First-principles data

Crystal  Symmetry  System  Method  Theoretical VBM–CBM gap [eV]  measured
YAG (Al5O12Y3)  Ia-3d  r2SCAN-optimized structure  r²SCAN with its own U and V  5.95  band gap = 8.0 eV